DFT results

Compound  Space group  System  expt.  Method  Remark  Result
CdNiSe2  R3m  (11-20) surface, 6.1 Å film  -  PBE  -  surface formation energy 0.27 J/m2
TiNbS4  #2  -  -  PBE+D3(BJ)  -  V/N 18.1 Å3/atom
HfSeTe  -  phosphorus substitutional on selenium in a sheet, in-plane strain εxx = εyy = +2.4%, 25% P  -  PBE  -  calculated highest occupied to lowest unoccupied eigenvalue gap 0.000 eV; calculated largest spacing between adjacent energy levels near the Fermi level 0.232 eV
Si3Ge2C3  #42  -  -  SCAN  -  V/N 13.3 Å3/atom
Mn3Si  Fm-3m  neutral Mn vacancy (next to 4 Mn and 4 Si), 32-atom cell  -  PBEsol  doubtful  mean outward relaxation of the nearest neighbours around the defect -0.112 angstrom; maximum atomic displacement in the host lattice 0.157 angstrom
rutile TiO2  P42/mnm  -  band gap = 3.0 eV (rutile, direct)  PBE  -  calculated energy gap 1.87 eV
PbGa2GeTe2  #12  -  -  rev-vdW-DF2  -  calculated energy gap 0.00 eV
PdSeS  #14  iodine substitutional on selenium, site fraction 1/8  -  LAK  doubtful: it includes the strain energy of another functional's geometry  energy of substitution 0.96 eV
ScInF6  #148  -  -  PBEsol  -  one-third of the trace of the high-frequency dielectric tensor 2.242; static refractive index n(0) averaged over directions 1.497; signed birefringence (nε − nω) 0.005
NbSeTe  #187  arsenic substitutional on selenium (site 1 of 2), site fraction 1/12  -  PBE+D3(BJ)  -  a 3.502 angstrom; c 26.26 angstrom; average bond length at the dopant site (3 nearest neighbors) 2.563 angstrom; volume change per atom -0.085 %
w-BN  P63mc  (11-20) surface, 7.6 Å film  BN (cubic, F-43m): electron affinity = -0.3 eV  revPBE  -  E_vac − E_CBM 2.47 eV
MgSnSSe  #160  (11-20) surface plane, film 7.8 angstroms in thickness  -  LDA  -  nearest-neighbor distance averaged over all atoms 2.510 angstrom; geometric slab thickness excluding atomic radii 6.465 angstrom; shortest nearest-neighbor distance 2.436 angstrom
InTe  #160  -  InTe (I4/mcm): band gap = 0.22 eV (polycrystal, optical absorption)  vdW-DF  doubtful: the gap is so narrow that the bands may be crossed or inverted  calculated lowest direct bandgap 0.118 eV
SnGeSb4Te5S3  #8  -  -  rev-vdW-DF2  -  enthalpy of formation -0.20 eV per atom
SrCaMg2O8  #2  -  -  r2SCAN  doubtful  hole eff. mass (directional harmonic avg.) 1.411 m0
Pt9AuHg2P2  #65  middle pair  -  r2SCAN  -  average DOS within approximately ±0.4 eV of the Fermi level 0.316 states/eV per atom; energy of the pair relative to the two isolated defects 0.027 eV
InGaB2Sb4  #8  -  -  PBE  -  density 5.745 g/cm^3; nearest-neighbor distance averaged over all atoms 2.432 angstrom; a 15.02 angstrom; unit-cell parameter b 4.077 angstrom; c 7.261 angstrom; ∠(a, c) of the conventional cell 115.7 degrees
AlCl3  #12  2D form, 2L  -  PBE0@PBE  -  calculated lowest direct bandgap 7.695 eV
In2PAs  #160  (11-20) surface plane, film 4.2 angstroms in thickness  -  LDA  -  E_vac − E_CBM 3.67 eV
Ta2O5  Cmmm  Ti substituting for Ta, 1 in 8  -  PBE  doubtful  total spin moment per cell 0.275 Bohr magnetons; maximum site-projected spin moment 0.025 Bohr magnetons
Cd2Zn5STe6  #160  gallium substitutional on zinc (site 2 of 5), with 6.67% gallium  -  PBE  -  a 4.402 angstrom; c 75.50 angstrom; average bond length at the dopant site (4 nearest neighbors) 2.791 angstrom; volume change per atom 0.761 %
Zr4Co4BiSb3  #215  -  -  PBE  -  density 8.479 g/cm^3; nearest-neighbor distance averaged over all atoms 2.642 angstrom; a 6.128 angstrom; average distance from Bi to its 4 nearest neighbors 2.688 angstrom; average distance from Sb to its 4 nearest neighbors 2.642 angstrom
L12 Au3Ag  -  (111) surface plane, film 9.4 angstroms in thickness  -  PBEsol  -  electron work function 5.07 eV
HfTa2Ge2Si4  C222  -  -  PET-OMat-S (machine-learned potential)  -  enthalpy of formation -0.39 eV per atom
bcc Fe  #229  (110) surface plane, film 5.9 angstroms in thickness  bulk Fe (Im-3m): band gap = 0 eV (a metal, no gap)  RPBE  -  calculated energy gap 0.00 eV
NbWC2  P4/mmm  (110) surface, 4.4 Å film  -  optB86b-vdW  -  electron work function 4.09 eV
SnSiO4  #65  neutral vacancy on the oxygen sublattice (next to 1 Si and 2 Sn), biaxially strained by +2% in the (001) plane (tetragonal {001}), cell of 24 atoms, relative to the elemental phases  -  LDA  doubtful: it includes the strain energy of another functional's geometry  defect formation enthalpy ΔHf 3.79 eV
PtTe2  P-3m1  -  -  revPBE  doubtful  mean Fermi speed 5.335 10⁵ m/s
TiNbRu2  P4/mmm  (110) surface, 6.5 Å film  -  PBEsol  -  nearest-neighbor distance averaged over all atoms 2.623 angstrom; geometric slab thickness excluding atomic radii 4.518 angstrom; shortest nearest-neighbor distance 2.566 angstrom
Mg3SeTe2  #186  -  -  PBE  -  V/N 31.8 Å3/atom
pseudobrookite-type MgTi2O5  -  (001) surface plane, film 15.2 angstroms in thickness  -  RPBE  -  VBM depth below vacuum 5.70 eV
Zr5Al2C3  #166  -  -  optB86b-vdW  -  average DOS within approximately ±0.4 eV of the Fermi level 0.345 states/eV per atom